DFT results

MACE-MPA-0 (machine-learned potential) gives Al3C4Ti2 (P63/mmc) an elastic stiffness coefficient c44 of 133.8 GPa, a Poisson's ratio (Hill) of 0.256, an aggregate compressional wave velocity V_P of 10.11 km/s, a polycrystalline shear wave velocity of 5.787 km/s and a θ_D^el of 863.1 K.
PET-OMat-S (machine-learned potential) gives In3Si2Y (P6/mmm) a ΔH_f of 0.2 eV/atom.
LDA predicts that B2NAs (P-6m2) (on the lattice of B2NP) has a softest optical mode frequency at q = 0 (negative if unstable) of -387.0 cm⁻¹.
MACE-MPA-0 (machine-learned potential) gives AlInPSb (Pmm2) (constrained to the InGaPSb lattice) a VRH shear modulus G of 25.21 GPa, an isotropic Young's modulus in the Voigt–Reuss–Hill (VRH) scheme of 65.77 GPa, a Poisson's ratio (Hill) of 0.304, an aggregate compressional wave velocity V_P of 4.530 km/s, a polycrystalline shear wave velocity of 2.403 km/s and a θ_D^el of 263.3 K.
GGA-PBEsol gives wurtzite Si0.5Ge0.5 ((11-20) in-plane biaxial strain of -2.4%) a perpendicular strain ε_⊥ along the (11-20) normal of 1.364 %.
GGA-PBEsol gives Ga2InN4Sc (Pm) a hole conductivity effective mass (directional harmonic mean) of 0.438 mₑ.
r²SCAN predicts that ordered PbSe0.5Te0.5 (P4mm) (-0.5% axial strain in the [001] direction) has an energy difference ΔE with respect to the unstrained lattice of 0.200 meV atom⁻¹ and a uniaxial stress (+ tensile, − compressive) of -0.361 GPa.
GGA-PBEsol predicts that cubic SrZrO3 (Pm-3m) has an atomic volume of 14 A^3/atom. In experiments on SrZrO3 (Pnma), the volume is 13.79 Å³/atom (diffraction).
GGA-PBEsol gives MgCd2 (C2/m) (+1% biaxial strain in the (001) plane) an atomic volume of 21 A^3/atom.
GGA-PBEsol predicts that indium antimonide (InSb) has a ΔE (vs. P4/mmm phase) of -150.0 meV atom⁻¹.
PET-OMat-S (machine-learned potential) predicts that C2HfSi (P3m1) has a VRH shear modulus G of 48.03 GPa, an isotropic Young's modulus in the Voigt–Reuss–Hill (VRH) scheme of 131.1 GPa, an elastic stiffness coefficient c11 of 282.1 GPa, an elastic stiffness coefficient c12 of 88.90 GPa, an elastic stiffness coefficient c13 of 99.82 GPa and an elastic stiffness coefficient c33 of 320.0 GPa.
GGA-PBEsol gives RuPt2NiGe4 (Pm) (-4.5% uniaxial strain along [010], other dimensions held) an electronic density of states near the Fermi level (within about 0.2 eV) of 0.438 states/eV per atom, an energy difference ΔE with respect to the unstrained lattice of 18.49 meV atom⁻¹ and a uniaxial stress (+ tensile, − compressive) of -8.515 GPa.